First-principles data

When MoZn<sub>4</sub> [Im-3m] is calculated with r²SCAN, the net magnetization is 0.42 μB per atom.
We ran HSE on Al<sub>2</sub>B<sub>3</sub>P<sub>4</sub>As [R3m] and found that its theoretical VBM–CBM gap is 1.05 eV.
When lanthanum orthovanadate [I4<sub>1</sub>/a] is calculated with DD-r2SCANH+SOC, the theoretical VBM–CBM gap is 5.49 eV. Experimentally, LaVO4 (monoclinic monazite, P21/c) has a band gap of 3.4 eV (powder, 300 K, diffuse reflectance).
We ran PET-OMat-S (machine-learned potential) on Nb<sub>2</sub>Pb [I4/mmm] and found that its lowest Γ-point phonon frequency excluding acoustic modes (imaginary reported as negative) is 132.2 cm^-1.
We ran BLYP on Mg<sub>2</sub>S<sub>3</sub>O [P2<sub>1</sub>] and found that its hole effective mass m<sub>h</sub>* harmonically averaged over directions is 1.185 m_0 and its mixing energy relative to MgO<sub>2</sub> and MgS<sub>2</sub> in the Pa-3 structure is 39.21 meV per atom.
When ordered Mg<sub>0.25</sub>Hg<sub>0.75</sub>S<sub>0.75</sub>Te<sub>0.25</sub> [Pmn2<sub>1</sub>] is calculated with TASK, the theoretical minimum direct band gap is 1.303 eV.
We ran rVV10 on In<sub>4</sub>BiSb<sub>3</sub>S<sub>4</sub> [P1] and found that its hole effective mass m<sub>h</sub>* harmonically averaged over directions is 0.408 m_0, its G<sub>VRH</sub> is 9.43 GPa, its VRH Young's modulus is 24.36 GPa, its maximum phonon frequency at Γ (simulation cell) is 258.6 cm^-1, its mixing energy relative to InSbS and InBiS in the C2/m structure is -0.012 meV per atom and its polycrystalline Poisson's ratio ν (Hill average) is 0.291.
We ran HSE on TiRhCu<sub>2</sub>Al<sub>8</sub> [P422] and found that its density of electronic states g(E) within roughly 0.4 eV on either side of the Fermi level is 0.359 states/eV per atom.
We ran r²SCAN on KZnSb [P4/nmm] (remark: doubtful: it includes the strain energy of another functional's geometry) and found that its enthalpy of formation is -0.46 eV per atom.
We ran GGA-PBEsol on Zr<sub>6</sub>Cr<sub>3</sub>Ir<sub>2</sub>Pt [Cmmm] and found that its volume per atom is 17.0 Å³/atom.
We ran SevenNet-0 (machine-learned potential) on Ni<sub>2</sub>Cu<sub>2</sub>Ge [P-3m1] and found that its elastic tensor component C<sub>44</sub> is 30.14 GPa, its polycrystalline Poisson's ratio ν (Hill average) is 0.387, its polycrystalline longitudinal sound velocity is 4.731 km/s, its v<sub>t</sub> (polycrystal) is 2.033 km/s and its Debye temperature from elastic constants is 290.8 K.
When AgAlSiSe<sub>4</sub> [I-4] (+1% uniaxial strain along [001]) is calculated with GGA-PBEsol, the strain energy is 0.224 meV per atom and the uniaxial stress (+ tensile, − compressive) is 0.307 GPa.